Co3Sn2S2 (R-3m)
functional: RPBE
local spin moment on Co: 0.37 Bohr magnetons
observed: ordered moment 0.33 μB (rhombohedral shandite, single crystal, for Co, 10 K, SQUID hysteresis loop)

B2 cobalt monoaluminide (Pm-3m)
functional: revPBE+D3
local spin moment on Co: 0.00 Bohr magnetons

Heusler Co2FeGe
functional: vdW-DF2
local spin moment on Co: 1.44 Bohr magnetons
local spin moment on Fe: 2.89 Bohr magnetons
observed: ordered moment 2.56 μB (for Fe, 5 K, powder neutron diffraction)

spinel cobaltosic oxide
functional: DFT-PBEsol
local spin moment on Co: 2.01 Bohr magnetons
observed: ordered moment 3.26 μB (spinel, powder, for Co, 4.2 K, neutron diffraction)